Computed values

compound & symmetry & case & experiment & theory & remark & result \\
\hline
trigonal Hg$_5$ZnTe$_6$ & P3m1, No. 156 & neutral vacant Te site (site 6 of 6), 48-atom host supercell & - & HSE06 & - & calculated largest energy gap near the Fermi level 0.423 eV; calculated highest occupied to lowest unoccupied eigenvalue gap 0.423 eV \\
karrooite (magnesium dititanate) & - & - & band gap = 3.6 eV (298 K) & optB88-vdW & - & calculated largest energy gap near the Fermi level 2.856 eV; calculated highest occupied to lowest unoccupied eigenvalue gap 2.856 eV \\
tetragonal Sr$_8$AuAs$_5$ & I$\bar{4}$, No. 82 & neutral vacant As site (site 2 of 2), 28-atom host supercell & - & HSE06 & - & calculated largest energy gap near the Fermi level 0.707 eV; calculated highest occupied to lowest unoccupied eigenvalue gap 0.224 eV; net spin magnetization integrated over the cell 1 μ_B; maximum site-projected spin moment 0.100 μ_B \\
monoclinic HfZr$_3$O$_8$ & Cm, No. 8 & neutral vacant Zr site (site 3 of 3), 36-atom host supercell & - & LDA & - & calculated largest energy gap near the Fermi level 3.559 eV; calculated highest occupied to lowest unoccupied eigenvalue gap 0.000 eV \\
monoclinic HfGe$_3$O$_8$ & P2/m, No. 10 & neutral vacant O site (site 4 of 4), 48-atom host supercell & - & HSE06 & - & calculated largest energy gap near the Fermi level 2.668 eV; calculated highest occupied to lowest unoccupied eigenvalue gap 2.668 eV \\
kononovite (NaMgSO$_4$F) & - & neutral vacant F site, 32-atom host supercell & - & HSE06 & - & calculated largest energy gap near the Fermi level 4.486 eV; calculated highest occupied to lowest unoccupied eigenvalue gap 1.913 eV; net spin magnetization integrated over the cell 1 μ_B; maximum site-projected spin moment 0.061 μ_B \\
rhombohedral Y$_2$Sc$_2$GaN$_5$ & R$\bar{3}$m, No. 166 & neutral vacant N site (next to 6 Y), 30-atom host supercell & - & HSE06 & - & calculated largest energy gap near the Fermi level 0.936 eV; calculated highest occupied to lowest unoccupied eigenvalue gap 0.000 eV \\
tetragonal barium oxide & P4$_2$/mnm, No. 136 & Sr at the Ba position, 1/16 substitution & undoped BaO (NaCl structure, Fm-3m): band gap = 3.98 eV (2 K, direct, at X) & vdW-DF3-opt1 & - & calculated largest energy gap near the Fermi level 1.565 eV; calculated highest occupied to lowest unoccupied eigenvalue gap 1.565 eV \\
CuFeBr2I2 & C2 & neutral He interstitial, 30-atom cell & - & HSE06 & not the ground state & calculated largest energy gap near the Fermi level 1.602 eV; calculated highest occupied to lowest unoccupied eigenvalue gap 1.602 eV; net spin magnetization integrated over the cell 25 μ_B; maximum site-projected spin moment 3.905 μ_B \\
fergusonite LaNbO4 & C2/c & - & band gap = 4.35 eV (monoclinic fergusonite, powder, UV-vis diffuse reflectance) & CAM-B3LYP & doubtful: the cell's symmetry or starting geometry may have kept it from a lower structure & calculated largest energy gap near the Fermi level 9.079 eV; calculated highest occupied to lowest unoccupied eigenvalue gap 9.079 eV \\
triclinic CsCl$_2$ & P$\bar{1}$, No. 2 & neutral O in an interstitial position, 30-atom host supercell & - & HSE06 & doubtful: the step to a band edge, which was taken from another method's bands, may not hold here & calculated largest energy gap near the Fermi level 3.667 eV; calculated highest occupied to lowest unoccupied eigenvalue gap 3.667 eV \\
ScCuSe2 & P2/m & Te substituting for Se (next to 2 Cu and 3 Sc), 1 in 16 & - & GW (G0W0@r²SCAN) & - & calculated largest energy gap near the Fermi level 0.996 eV; calculated highest occupied to lowest unoccupied eigenvalue gap 0.996 eV \\